Calculated properties

Q: What does DFT-r2SCAN give for Sc2Ni2Sn [P4/mbm]?
A: The a-axis length is 7.080 Å and the unit-cell edge length c is 3.356 Å.
Experiment gives it a = 7.093, c = 3.38 Å (diffraction).

Task: estimate the DFT-r2SCAN result for (Be, Si)-codoped w-AlN with Be on 4.17% and Si on 4.17% of cation sites (cell and ions relaxed to zero stress, single Al44Be2Si2N48 SQS cell) (remark: not checked against measurements).
Answer: a-axis lattice parameter 3.091 Å and unit-cell edge c 4.955 Å

Task: estimate the DFT-r2SCAN result for Ni5Ga3 [Cmmm] (axes c < a < b).
Answer: a-axis length 6.679 Å, b lattice parameter 7.441 Å and unit-cell edge length c 3.700 Å
Experiment gives Ni5Ga3 (Cmmm) a = 6.72, b = 7.53, c = 3.77 Å (diffraction, on the paper's own axes).

Q: What does DFT-PBEsol give for Au2InGa2 [P63/mmc]?
A: The a-axis length is 4.2113 Å and the unit-cell edge length c is 12.9531 Å.
In the lab, it shows a = 4.205, c = 12.967 Å (powder X-ray diffraction).

Task: estimate the DFT (LDA) result for Al-doped rutile TiO2 with 2 Al replacing Ti and 1 O vacancy per 16 formula units (lowest-energy configuration found, (101) film strained 50% of the way to the MoO2 lattice, space group P1, ideal rutile axes) (remark: not checked against measurements; the rutile cell can't hold a distortion that may lower it; for one orientation of the dopants).
Answer: cell length a 4.554 Å, b-axis lattice constant 4.675 Å, cell parameter along the c axis 2.895 Å, volume per f.u. 30.81 Å³ and largest deviation of α, β or γ from 90° 1.7 deg

Task: estimate the DFT-PBEsol result for scandium-doped Hf0.5Zr0.5O2 in the polar Pca2_1 phase, Sc on 6.25% of cation sites with compensating V_O on 1.56% of O sites ((001)-oriented film at +3% biaxial strain, single Hf15Zr15Sc2O63 special quasirandom structure) (remark: not checked against measurements).
Answer: a-axis lattice parameter 5.390 Å, b lattice parameter 5.185 Å and unit-cell edge c 4.982 Å

Task: estimate the DFT (LDA) result for calcium-doped Hf0.5Zr0.5O2 in the polar Pca2_1 phase, Ca on 3.12% of cation sites with compensating V_O on 1.56% of O sites ((111)-oriented film at -2% biaxial strain, single Zr16Hf15CaO63 special quasirandom structure) (remark: not checked against measurements).
Answer: a-axis lattice parameter 5.153 Å, b lattice parameter 4.973 Å and unit-cell edge c 5.005 Å

Q: What does DFT-PBEsol give for rutile TiO2 with 1 In for Ti and 1 Sb for Ti in 8 formula units (lowest arrangement found, stress-free, space group Cm, the ideal rutile cell's axes a ≤ b) (remark: not checked against measurements)?
A: The cell length a is 4.655 Å, the b-axis lattice constant is 4.655 Å, the cell parameter along the c axis is 3.011 Å, the volume per f.u. is 32.62 Å³ and the largest deviation of α, β or γ from 90° is 0.3 deg.

Task: estimate the DFT-PBEsol result for AlN in the flat-layer P6_3/mmc-type hexagonal structure (planarity imposed), 8.33% of cation sites occupied by Nd (cell and ions relaxed to zero stress, single Al44Nd4N48 SQS cell) (remark: not checked against measurements).
Answer: a-axis lattice parameter 3.372 Å and unit-cell edge c 4.296 Å

Q: What does RPBE give for α-Ta?
A: The a-axis length is 3.339 Å.
When it is measured, a = 3.304 Å (X-ray powder diffraction).

Task: estimate the r²SCAN+rVV10 result for wz-GaN with Ge and compensating vacancies on 12.5% and 4.17% of the cation lattice sites, respectively (cell and ions relaxed to zero stress, single Ga40Ge6N48 SQS cell) (remark: not checked against measurements).
Answer: a-axis lattice parameter 3.173 Å and unit-cell edge c 5.159 Å

Task: estimate the DFT-PBEsol result for aluminum-doped Hf0.5Zr0.5O2 in the polar Pca2_1 phase, Al on 6.25% of cation sites with compensating V_O on 1.56% of O sites ((111)-oriented film at +1% biaxial strain, single Hf15Zr15Al2O63 special quasirandom structure) (remark: not checked against measurements).
Answer: a-axis lattice parameter 5.258 Å, b lattice parameter 5.027 Å and unit-cell edge c 5.052 Å

Task: estimate the DFT-PBEsol result for layered hexagonal (held flat) AlN with Y on 16.7% of the cation sites (clamped to the wurtzite phase's (0001) plane at -3% biaxial strain, one quasi-random Al40Y8N48 cell) (remark: not checked against measurements).
Answer: a-axis lattice parameter 3.133 Å and unit-cell edge c 5.523 Å

Task: estimate the DFT-r2SCAN result for polar orthorhombic (Pca21) Hf0.5Zr0.5O2 with Ge on 6.25% of the cation sites ((111) film at +1% biaxial strain, one quasi-random Hf15Zr15Ge2O64 cell) (remark: not checked against measurements).
Answer: a-axis lattice parameter 5.333 Å, b lattice parameter 5.040 Å and unit-cell edge c 5.074 Å

Q: What does DFT-PBEsol give for layered hexagonal (held flat) AlN with Ca on 8.33% of the cation sites and Si on 8.33% of the cation sites (clamped to the wurtzite phase's (0001) plane at +2% biaxial strain, one quasi-random Al40Ca4Si4N48 cell) (remark: not checked against measurements)?
A: The a-axis lattice parameter is 3.212 Å and the unit-cell edge c is 4.355 Å.

Task: estimate the r²SCAN+rVV10 result for rutile-structured TiO2 with Ti-site Hf substitution (1 in 8 f.u.) (Cm phase, epitaxially strained in the (110) plane to match RuO2, ideal rutile parent axes ordered a ≤ b) (remark: not checked against measurements; for one orientation of the dopants; its symmetry isn't settled).
Answer: cell length a 4.520 Å, b-axis lattice constant 4.520 Å, cell parameter along the c axis 3.106 Å, volume per f.u. 31.73 Å³ and largest deviation of α, β or γ from 90° 0.9 deg

Task: estimate the DFT-r2SCAN result for polar orthorhombic Hf0.25Zr0.75O2 (space group 29) with a cation-site Ge fraction of 6.25% (cell and ions relaxed to zero stress, single Zr23Hf7Ge2O64 SQS cell) (remark: not checked against measurements).
Answer: a-axis lattice parameter 5.311 Å, b lattice parameter 5.041 Å and unit-cell edge c 5.074 Å

Q: What does DFT-PBEsol give for perovskite SrTiO3:Hf (1 Hf_Ti per 4 f.u.) ((001)-oriented film under 0% biaxial strain, space group P1, pseudocubic setting with a ≤ b) (remark: not checked against measurements; for one orientation of the dopants)?
A: The cell length a is 3.942 Å, the b-axis lattice constant is 3.942 Å, the cell parameter along the c axis is 3.961 Å, the volume per f.u. is 61.55 Å³, the avg. ∠M–X–M (X = anion linking MX₆ octahedra) is 166.0 deg and the largest deviation of α, β or γ from 90° is 0.1 deg.

Task: estimate the DFT-r2SCAN result for ZrPtAl [P-62m].
Answer: a-axis length 6.799 Å and unit-cell edge length c 3.987 Å

Q: What does DFT (LDA) give for rutile TiO2 ((100) film clamped to the lattice of RuO2, space group Pnn2, the ideal rutile cell's axes) (remark: not checked against measurements)?
A: The cell length a is 4.523 Å, the b-axis lattice constant is 4.430 Å, the cell parameter along the c axis is 3.077 Å and the volume per f.u. is 30.83 Å³.

Task: estimate the DFT-PBEsol result for cubic zinc-blende AlN with 4.17% of the cations substituted by Zn and 4.17% by Zr (cell and ions relaxed to zero stress, single Al44Zn2Zr2N48 SQS cell) (remark: not checked against measurements).
Answer: a-axis lattice parameter 4.410 Å

Q: What does r²SCAN+rVV10 give for an (010)-oriented 180° domain boundary in polar orthorhombic Zr0.750Ce0.250O2, space group Pca2_1 (tetragonal pattern flipped at the wall, polar layers unshifted, local structure as in the Pbca phase, one random solid-solution snapshot, N = 168 sites)?
A: The a-axis lattice constant of the single-domain state is 5.333 Å, the lattice constant b (of a single domain) is 5.165 Å and the c (single domain) is 5.203 Å.

Task: estimate the DFT-r2SCAN result for Al0.75Sc0.25N in the flat-layer P6_3/mmc-type hexagonal structure (planarity imposed), 8.33% of cation sites occupied by La (in-plane lattice fixed to that of wurtzite (0001) at -1% biaxial strain, one Al32Sc12La4N48 special quasirandom structure) (remark: not checked against measurements).
Answer: a-axis lattice parameter 3.263 Å and unit-cell edge c 4.855 Å

Task: estimate the DFT-r2SCAN result for CaPd2Al3 [P6/mmm].
Answer: a-axis length 9.362 Å and unit-cell edge length c 4.237 Å
In the lab, it shows a = 9.363, c = 4.24 Å (hexagonal YNi2Al3 type, single crystal, 300 K, single-crystal X-ray diffraction).

Task: estimate the DFT-PBEsol result for the 8-formula-unit rutile TiO2 cell containing 1 Be in place of Ti and 1 more in interstitial positions (lowest-energy arrangement identified, zero stress, space group P1, ideal rutile cell setting with a ≤ b) (remark: not checked against measurements; the rutile cell is partly reconstructed).
Answer: cell length a 4.591 Å, b-axis lattice constant 4.678 Å, cell parameter along the c axis 2.909 Å, volume per f.u. 31.23 Å³ and largest deviation of α, β or γ from 90° 0.3 deg

Task: estimate the DFT-PBEsol result for cubic zinc-blende Al0.75Sc0.25N with 4.17% of the cations substituted by Ca and 4.17% by Zr (cell and ions relaxed to zero stress, single Al32Sc12Zr2Ca2N48 SQS cell) (remark: not checked against measurements).
Answer: a-axis lattice parameter 4.552 Å

Task: estimate the DFT-PBEsol result for an anatase TiO2 supercell of 8 formula units with 4 Ti replaced by Y and 2 O vacancies (lowest-energy arrangement identified, zero stress, space group C2/c, ideal anatase cell setting with a ≤ b) (remark: not checked against measurements; the anatase cell is probably only metastable; the anatase cell is partly reconstructed).
Answer: cell length a 3.676 Å, b-axis lattice constant 3.992 Å, cell parameter along the c axis 10.869 Å, volume per f.u. 39.70 Å³ and largest deviation of α, β or γ from 90° 5.4 deg

Q: What does DFT-PBEsol give for polar orthorhombic (Pca21) Hf0.25Zr0.75O2 with uncompensated vacancies on 4.69% of the O sites (stress-free, one quasi-random Zr24Hf8O61 cell) (remark: not checked against measurements)?
A: The a-axis lattice parameter is 5.247 Å, the b lattice parameter is 5.045 Å and the unit-cell edge c is 5.032 Å.

Task: estimate the DFT (LDA) result for orthorhombic Pca2_1 ZrO2:Sc (6.25% of cation sites) with compensating vacancies on 1.56% and additional uncompensated vacancies on 3.12% of the O sites (cell and ions relaxed to zero stress, single Zr30Sc2O61 SQS cell) (remark: not checked against measurements).
Answer: a-axis lattice parameter 5.200 Å, b lattice parameter 5.012 Å and unit-cell edge c 5.025 Å

Q: What does DFT (LDA) give for K/Ta co-substituted Sr3Ti2O7 (Ruddlesden-Popper phase, 1 K replacing Sr and 1 Ta replacing Ti in 2 f.u.) (lowest arrangement found, stress-free, space group C2, the ideal Ruddlesden-Popper cell's axes a ≤ b) (remark: not checked against measurements; its symmetry isn't settled)?
A: The cell length a is 3.870 Å, the b-axis lattice constant is 3.872 Å, the cell parameter along the c axis is 20.294 Å, the volume per f.u. is 152.07 Å³, the avg. ∠M–X–M (X = anion linking MX₆ octahedra) is 174.1 deg and the largest deviation of α, β or γ from 90° is 0.1 deg.

Q: What does DFT-r2SCAN give for Rb2Au3Tl [Pmma] (axes a < b < c)?
A: The a-axis length is 5.720 Å, the b lattice parameter is 6.834 Å and the unit-cell edge length c is 9.122 Å.
In experiments on Rb2Au3Tl (Pmma), a = 5.66, b = 6.741, c = 9.044 Å (293 K, diffraction, on the paper's own axes).

Q: What does DFT (LDA) give for rock salt AlN with Ca on 8.33% of the cation sites and Hf on 8.33% of the cation sites (stress-free, one quasi-random Al40Ca4Hf4N48 cell) (remark: not checked against measurements)?
A: The a-axis lattice parameter is 4.144 Å.